First-principles data

MACE-MPA-0 (machine-learned potential) gives In2GaAlO6 (P-6m2, #187) (ε_[0001] = +3%, uniaxial) a V/N of 11.8 Å^3/atom.
r2SCAN gives Ag3Bi3AuSb (Pmm2, #25) a DOS within ~0.2 eV of EF of 0.331 states/eV per atom.
SCAN gives Hf3W3Al2C4 (P3m1) a V/N of 13.2 Å^3/atom.
PBEsol gives MgTiS3 (P1, #1) (remark: doubtful: the gap is so narrow that the bands may be crossed or inverted) a calculated bandgap of 0.12 eV.
PBEsol gives Cs3BrI2 (P4/mmm, #123) ((001) in-plane biaxial strain of +1%) an electron band mass of 0.28 mₑ.
MACE-MPA-0 (machine-learned potential) predicts that rhombohedral BiFeO3 (R3c, #161) ((0001) in-plane biaxial strain of +1.2%) has a V/N of 13.4 Å^3/atom. Experimentally, unstrained BiFeO3 (R3c) has a volume of 12.36 Å³/atom (296 K, diffraction).
r2SCAN+rVV10 gives Ni2CuAg (F-43m, #216) (using the Ni2CuSn cell parameters) a magnetization M of 0.24 Bohr magnetons per atom.
PBEsol predicts that Li2TaNbO6 (R3, #146) (under +2.25% shear between [11-20] and [0001]) has an E_strain of 1.291 meV atom⁻¹ and a τ of 1.766 GPa.